PBEsol+D3(BJ) run on PbCl4 [I-42m] finished: lowest optical-branch frequency at the BZ center (negative for an imaginary mode) = 57.47 cm-1
PBEsol run on Zn4SnSiO8 [F-43m] finished: lowest optical-branch frequency at the BZ center (negative for an imaginary mode) = 78.58 cm-1, direction-averaged optical dielectric constant = 4.622, average κ_L at 300 K = 3.805 W/mK, mean κ_lat of the monoisotopic crystal at T = 300 K = 3.836 W/mK, orientationally averaged refractive index in the long-wavelength limit = 2.150, Δn (n_e − n_o) = 0.000
r2SCAN run on InAl2NP2 [I-4m2] finished: lowest optical-branch frequency at the BZ center (negative for an imaginary mode) = 86.59 cm-1, average κ_L at 300 K = 17.47 W/mK, phonon thermal conductivity perpendicular to the c-axis at 300 K = 21.75 W/mK, mean κ_lat of the monoisotopic crystal at T = 300 K = 17.50 W/mK
PET-MAD-S 1.6 (machine-learned potential) run on Nb3Ru2Cu [P4/mmm] finished: lowest optical-branch frequency at the BZ center (negative for an imaginary mode) = 87.08 cm-1
PBEsol run on Mg4NbPN6 [Cm], on the lattice of Mg4AsPN6 finished: lowest optical-branch frequency at the BZ center (negative for an imaginary mode) = 184.8 cm-1, direction-averaged optical dielectric constant = 5.140, orientationally averaged refractive index in the long-wavelength limit = 2.267
r2SCAN run on KAgF2 [P6_3/mmc], +1.5% biaxial strain in the (11-20) plane finished: lowest optical-branch frequency at the BZ center (negative for an imaginary mode) = 24.68 cm-1, direction-averaged optical dielectric constant = 2.547, orientationally averaged refractive index in the long-wavelength limit = 1.596
HSE06 run on YSc2AlN4 [R-3m], +1.6% biaxial strain in the (10-10) plane, other dimensions held finished: lowest optical-branch frequency at the BZ center (negative for an imaginary mode) = 122.1 cm-1
r2SCAN run on Mg2Mn2Ti [I4/mmm] (remark: doubtful) finished: lowest optical-branch frequency at the BZ center (negative for an imaginary mode) = 141.3 cm-1
PET-MAD-S 1.6 (machine-learned potential) run on NbTiSi2 [Pmn2_1] finished: lowest optical-branch frequency at the BZ center (negative for an imaginary mode) = 158.7 cm-1
PBEsol run on PdPt2Sb2 [R-3m], +2% uniaxial strain along [1-100] finished: lowest optical-branch frequency at the BZ center (negative for an imaginary mode) = 70.96 cm-1
r2SCAN run on MgCdSe2 [P-4m2] finished: lowest optical-branch frequency at the BZ center (negative for an imaginary mode) = 40.53 cm-1, direction-averaged optical dielectric constant = 5.204, orientationally averaged refractive index in the long-wavelength limit = 2.281
PBEsol run on VPt [Cmmm] finished: lowest optical-branch frequency at the BZ center (negative for an imaginary mode) = -79.38 cm-1
PBEsol run on Ta2CrIr [P4/mmm], -1.2% biaxial strain in the (001) plane finished: lowest optical-branch frequency at the BZ center (negative for an imaginary mode) = 110.2 cm-1
PET-OMat-S (machine-learned potential) run on MnSn [P2_13] finished: lowest optical-branch frequency at the BZ center (negative for an imaginary mode) = 82.32 cm-1
HSE06 run on Ti6IrBi [Pm-3], +1% biaxial strain in the (001) plane finished: lowest optical-branch frequency at the BZ center (negative for an imaginary mode) = 93.10 cm-1
PBEsol run on FeGa3 [P4_2/mnm] finished: lowest optical-branch frequency at the BZ center (negative for an imaginary mode) = 67.01 cm-1, average κ_L at 300 K = 6.304 W/mK, phonon thermal conductivity perpendicular to the c-axis at 300 K = 6.532 W/mK, κ_L along the c axis at 300 K = 5.849 W/mK, mean κ_lat of the monoisotopic crystal at T = 300 K = 6.373 W/mK; vs experiment: thermal conductivity 3.2 W/(m K) (300 K, less the electrons' part, lattice part)